Crystal; Space group; Case; experiment; Theory; Remark; Result
trigonal ordered Cs0.5Rb0.5CdAs; P-3m1; -; -; r2SCAN; -; min. optical phonon freq. at Γ (imag. as negative) 37.61 cm⁻¹
hexagonal Ni3Sn; -; (10-10) biaxial strain, ε = +0.8%; unstrained Ni3Sn (P63/mmc): volume = 12.89 Å³/atom (diffraction); r2SCAN+rVV10; -; volume 12.5 Å^3/atom
TiPtCuIn; F-43m; -; -; HSE06; -; volume 15.8 Å^3/atom
triclinic BaCa8As2P4; P1; -; -; PBEsol; doubtful; electron band mass 0.72 m₀
cubic Cu7Ga; Fm-3m; -; -; HSE06; -; formation energy -0.07 eV per atom
trigonal CaOsRuO6; P312; -; -; MACE-MPA-0 (machine-learned potential); -; compression modulus 71 GPa
trigonal Ga2AlN2As; P3m1; at p = 6 GPa; -; LDA; -; volume 13.4 Å^3/atom
tetragonal ZrTaFe2; P4/mmm; -; -; r2SCAN; doubtful; DOS spin polarization near E_F 15.23 %